[HSE03] Al₄HfTiO₁₀ (Amm2): theoretical energy band gap = 4.5 eV
[MACE-MPA-0 (machine-learned potential)] TiW2NbO8 (Pmmm), +1% uniaxial strain along [010] (remark: doubtful: it relaxed to a cell whose proportions differ from the given one's by over 8%): atomic volume = 12 Å^3/atom
[DFT-LDA] Ge₁₁C (P3m1): electronic DOS in a window of about ±0.4 eV centered on the Fermi energy = 0.090 states/eV per atom
[DFT (PBEsol)] FePd₃ (P4/mmm) (remark: not the ground state): longitudinal sound velocity v_l (polycrystalline) = 5.190 km s⁻¹, S-wave velocity of the polycrystalline material = 2.633 km s⁻¹, Θ_D (elastic) = 365.4 K
[Stillinger-Weber (force field)] Cd2SeTe (R3m): bulk modulus = 47 GPa
[DFT (PBEsol)] SnSi4C5 (I-4): bulk modulus = 202 GPa
[PET-MAD-S 1.6 (machine-learned potential)] tin (R-3m) (remark: doubtful: it relaxed to a cell whose proportions differ from the given one's by over 8%): atomic volume = 29 Å^3/atom [measured: Sn (I41/amd): volume = 27.05 Å³/atom (diffraction)]
[RPBE] CdSnO₂ (P4mm): theoretical energy band gap = 0.6 eV
[SevenNet-l3i5 (machine-learned potential)] RhCu2Al2 (R3m): atomic volume = 14 Å^3/atom
[DFT-LDA] Li2PdIn (F-43m), at 5 GPa: electronic DOS in a window of about ±0.2 eV centered on the Fermi energy = 0.342 states/eV per atom, average electron speed at the Fermi level = 9.376 10⁵ m/s
[DFT (r2SCAN)] Cd₂HgZnS₄ (P3m1), -1.6% biaxial strain in the (0001) plane: theoretical smallest direct gap = 1.027 eV
[DFT (PBEsol)] SnSe, sheet (remark: without LO-TO splitting): highest optical phonon frequency at Γ = 199 cm-1
[DFT (PBE)] MnFe₂Pt₂Co₇ (Pmm2), +1.5% shear strain between [100] and [010]: electronic DOS in a window of about ±0.4 eV centered on the Fermi energy = 1.113 states/eV per atom, spin polarisation near the Fermi level = -47.30 %, maximum atom-resolved spin moment = 3.300 μB, E_strain = 1.029 meV per atom, shear component of the stress tensor = 1.760 GPa
[PW91] MnCo₃PbGa₃ (R3), +2% biaxial strain in the (0001) plane, other dimensions held: magnetization M = 0.6 μB per atom
[r2SCAN+D3(BJ)-ATM] CdZnSe2 (P-4m2): theoretical smallest direct gap = 1.339 eV [measured: CdZnSe2 (alloy, F-43m): band gap = 2.1 eV (experimental value quoted from Adachi's 2009 compilation)]
[PBE+D3(BJ)] indium monotelluride (C2/m), +1.5% biaxial strain in the (001) plane, other dimensions held: E_strain = 4.296 meV per atom, average in-plane stress (tensile positive) = 1.463 GPa
[DFT (PBEsol)] InGaScAlO₆ (Cm), +1.5% biaxial strain in the (001) plane, other dimensions held: effective mass of electrons = 0.31 m0
[PBE+D3(BJ)] zinc blende silver iodide, started as I-4m2 (remark: without LO-TO splitting): highest optical phonon frequency at Γ = 105 cm-1 [measured: AgI (P63mc): highest zone-centre phonon = 112 cm⁻¹ (nanostructure, Raman scattering)]
[GW (G0W0 from PBE)] thallium lead iodide (Pm-3m): theoretical energy band gap = 2.1 eV [measured: TlPbI3 (Cmcm): band gap = 2.3 eV (indirect)]
[MACE-MPA-0 (machine-learned potential)] NaLiTa2O6 (R3), -0.75% uniaxial strain along [0001]: E_strain = 0.364 meV per atom, uniaxial tensile stress (negative in compression) = -1.327 GPa
[PET-OMat-S (machine-learned potential)] CuAu-ordered Ga2SbAs (P-4m2), +1% biaxial strain in the (001) plane: frequency of the lowest Γ-point optical mode (negative values denote imaginary frequencies) = 63.83 cm-1
[PBE+D3(BJ)] ZrTiS₂Se₂ (P3m1), -3% biaxial strain in the (0001) plane: a-axis lattice constant = 3.453 Å, c-axis lattice parameter = 11.72 Å, density = 4.955 g/cm³, average nearest-neighbor distance ⟨d_NN⟩ = 2.506 Å, shortest Zr–X distance (X in the first shell) = 2.507 Å, maximum distance from Zr to its first-shell neighbors = 2.651 Å
[DFT (PBEsol)] cubic perovskite strontium stannate, at 16 GPa: effective mass of electrons = 0.25 m0
[PET-OMAD-S+D3(BJ) (machine-learned potential)] InGa₇Se₄S₄ (Cm), +2% uniaxial strain along [010]: E_strain = 2.324 meV per atom, uniaxial tensile stress (negative in compression) = 1.644 GPa